Computed values

- fluorite-type CoSi2: LDA density of states within about 0.4 eV of the Fermi level 0.328 states/eV per atom
- B2 TiFe, using the TiRu cell parameters: LDA calculated band gap 0.00 eV; vs expt.: unstrained TiFe (CsCl type, Pm-3m): band gap 0 eV (a metal, no gap)
- zinc-blende CdS, 0.5 GPa: rSCAN calculated smallest direct gap 1.517 eV; vs expt.: CdS (sphalerite, F-43m) at ambient pressure: band gap 2.42 eV (298 K)
- 15R-SiC: r²SCAN volume 10.3 Å³ per atom; vs expt.: SiC (P3m1): volume 10.35 Å³/atom (diffraction)
- MgZn2SSe2 in I-4m2: PBEsol elastic Debye temperature 276.0 K
- SrMg2Sb2 in P-3m1: PBEsol elastic constant C33 67.55 GPa, elastic constant C44 29.60 GPa, Poisson's ratio (Hill average) 0.229, longitudinal speed of sound in a polycrystal 4.253 km/s, transverse speed of sound in a polycrystal 2.521 km/s, elastic Debye temperature 268.4 K
- GaAlSb2 in R-3m: LDA (remark: without LO-TO splitting) highest zone-center phonon 208 cm⁻¹
- Pt: RPBE calculated band gap 0.00 eV; vs expt.: band gap 0 eV (a metal, no gap)
- graphite (C) in P63/mmc, +0.5% biaxial strain in the (0001) plane: rev-vdW-DF2 bulk modulus 153 GPa; vs expt.: unstrained C (graphite, P63/mmc): bulk modulus 34 GPa
- ZrC2 in P6/mmm: PBEsol formation energy 0.60 eV per atom
- SnGe in F-43m, -3% biaxial strain in the (001) plane: r²SCAN volume 27.7 Å³ per atom
- NbTaVC2 in R3m: PET-OMAD-S (machine-learned potential) formation energy -0.57 eV per atom
- ZnSe, ε_biax = +2% in the (001) plane: Stillinger-Weber (force field) energy relative to the unstrained cell 5.378 meV/atom, mean in-plane stress, positive in tension 1.927 GPa
- Ti in P6/mmm, +1% uniaxial strain along [1-100], other dimensions held: PBEsol electron-phonon coupling constant λ 0.463, electrons' mean free path at 300 K 3.204 nm; vs expt.: unstrained Ti (P63/mmc): electron–phonon coupling constant 0.38 (empirical, from tunnelling, Tc and specific heat)
- AlAs, ε_biax = -1.6% in the (110) plane: PBEsol bulk modulus 79 GPa; vs expt.: unstrained AlAs (zincblende, F-43m): bulk modulus 74 GPa
- SrZn2Sb2 in P-3m1: PBEsol lowest optical phonon at the zone centre (negative if imaginary) 32.36 cm⁻¹